{"compound": "cubic rubidium lead iodide", "method": "DFT (LDA)", "remark": "without LO-TO splitting", "top optical phonon [cm-1]": 104}
{"compound": "molybdenum disulphide", "space_group": "P21/m", "method": "hybrid DFT (HSE06)", "calculated band gap [eV]": 0.0}
{"compound": "As2BaCuRu", "space_group": "I-4m2", "system": "+2% [001] uniaxial strain", "method": "DFT (PBEsol)", "density of states within about 0.2 eV of the Fermi level [states/eV per atom]": 0.751}
{"compound": "HfO8SiZr2", "space_group": "Amm2", "method": "MACE-MPA-0 (machine-learned potential)", "volume [Å³/atom]": 11}
{"compound": "Mg2SSe6Si", "system": "ultrathin sheet, strained +1.5% along both in-plane axes", "method": "hybrid DFT (HSE06)", "remark": "doubtful: the cells may differ in a second way, such as a distortion that only some of them made, so their differences needn't come from the stated change", "electron affinity [eV]": 4.9}
{"compound": "Se4SnW", "space_group": "Pmn21", "system": "at 2 GPa", "method": "rev-vdW-DF2", "volume [Å³/atom]": 23}
{"compound": "rock-salt niobium monocarbide", "space_group": "Fm-3m", "system": "using the NbN cell parameters", "method": "DFT (r2SCAN)", "density of states within about 0.2 eV of the Fermi level [states/eV per atom]": 0.326, "mean Fermi velocity [10⁵ m/s]": 8.947}
{"compound": "Hf3VCN3", "space_group": "Amm2", "system": "+3% shear strain between [010] and [001]", "method": "LAK", "calculated band gap [eV]": 0.0}
{"compound": "purple plague (Al2Au)", "method": "PET-OMat-S (machine-learned potential)", "remark": "without LO-TO splitting", "top optical phonon [cm-1]": 231}
{"compound": "Ge2IrPt3Si2", "space_group": "Pm", "method": "LDA (VWN)", "calculated band gap [eV]": 0.0}
{"compound": "NiFe", "space_group": "P4/nmm", "system": "+2% biaxial strain in the (110) plane, other dimensions held", "experiment": "unstrained NiFe (alloy, Fm-3m): ordered moment = 2.6 μB (for Fe, neutron diffuse scattering)", "method": "WC", "density of states within about 0.2 eV of the Fermi level [states/eV per atom]": 0.957, "mean Fermi velocity [10⁵ m/s]": 2.947, "spin polarisation near the Fermi level [%]": -51.33, "largest spin moment on one atom [μB]": 2.625}
{"compound": "LiLaBi2", "space_group": "P4/nmm", "system": "+0.75% uniaxial strain along [110]", "method": "DFT (PBE)", "volume [Å³/atom]": 29}
{"compound": "Pb2ZrTiO6", "space_group": "P4/mmm", "method": "DFT (PBEsol)", "remark": "doubtful", "energy of formation [eV/atom]": -2.4}
{"compound": "FeTeSe", "space_group": "Pmn21", "method": "DFT (PBEsol)", "longest distance from Fe to its first shell of neighbours [Å]": 2.479}
{"compound": "4H-silicon carbide", "experiment": "SiC (cubic, F-43m): smallest direct gap = 6.0 eV (300 K)", "method": "r2SCAN+D3(BJ)", "calculated smallest direct gap [eV]": 3.797}
{"compound": "Mg2O3Zn", "space_group": "P-3m1", "system": "+3% equibiaxial strain in (0001)", "method": "DFT (PBEsol)", "volume [Å³/atom]": 10}
{"compound": "ordered Ge0.375Si0.625", "space_group": "Cmm2", "system": "-1.6% [010] uniaxial strain", "method": "DFT (PBEsol)", "energy relative to the unstrained cell [meV/atom]": 2.536, "uniaxial stress, positive in tension [GPa]": -2.412}
{"compound": "K2NbO6Ta", "space_group": "P4/mmm", "system": "(110) biaxial strain, ε∥ = +1%, ε⊥ = 0", "method": "PET-MAD-S 1.6 (machine-learned potential)", "remark": "without LO-TO splitting", "top optical phonon [cm-1]": 707}
{"compound": "Co2HfWO8", "space_group": "Amm2", "method": "hybrid DFT (HSE06)", "remark": "not the ground state", "calculated band gap [eV]": 2.8}
{"compound": "As5In6P", "space_group": "Pm", "method": "hybrid DFT (HSE06)", "calculated band gap [eV]": 0.5}
{"compound": "HfS2", "system": "sheet", "method": "DFT (PBE)", "ionization energy [eV]": 6.4}
{"compound": "Cu5HoNi", "space_group": "Pnma", "method": "DFT (PBE)", "energy of formation [eV/atom]": -0.2}
{"compound": "NiSiTi", "space_group": "F-43m", "method": "DFT (PBE)", "lowest optical phonon at the zone centre (negative if imaginary) [cm⁻¹]": 293.5}
{"compound": "HfZrS3Se", "space_group": "P3m1", "system": "+3.6% biaxial strain in the (0001) plane", "method": "HSE06@PBE", "calculated band gap [eV]": 1.7}
{"compound": "CN2Ta2W", "space_group": "Amm2", "system": "+3% [010] uniaxial strain", "method": "PET-OMAD-S (machine-learned potential)", "energy relative to the unstrained cell [meV/atom]": 12.93, "uniaxial stress, positive in tension [GPa]": 11.93}
{"compound": "MgO6Zn5", "space_group": "R3", "method": "DFT (r2SCAN)", "calculated band gap [eV]": 1.7}
{"compound": "CoFe4Mn3", "space_group": "C2/m", "method": "RPBE", "remark": "doubtful", "net moment [μB/atom]": 1.7}
{"compound": "Co2Fe2N", "space_group": "P4/mmm", "system": "at 7.5 GPa", "method": "DFT (PBE)", "lattice constant a [Å]": 3.734, "lattice constant c [Å]": 3.656, "density [g/cm³]": 7.936, "mean distance to the nearest neighbour [Å]": 2.000, "shortest distance from N to its first shell of neighbours [Å]": 1.828, "longest distance from N to its first shell of neighbours [Å]": 1.867}
{"compound": "C2N2Nb3Ta", "space_group": "I4/mmm", "system": "-0.5% equibiaxial strain in (001)", "method": "SCAN", "density of states within about 0.2 eV of the Fermi level [states/eV per atom]": 0.399}
{"compound": "SiO2", "space_group": "Ima2", "method": "DFT (r2SCAN)", "remark": "doubtful", "hole mass (harmonic mean over directions) [m_e]": 3.781}
{"compound": "ordered LiCl0.8Br0.2", "space_group": "Immm", "system": "+1.2% equibiaxial strain in (010)", "method": "optB88-vdW", "calculated smallest direct gap [eV]": 5.696}
{"compound": "AlIn2NSb2", "space_group": "C2/m", "method": "PET-MAD-S 1.6 (machine-learned potential)", "energy of formation [eV/atom]": 0.1}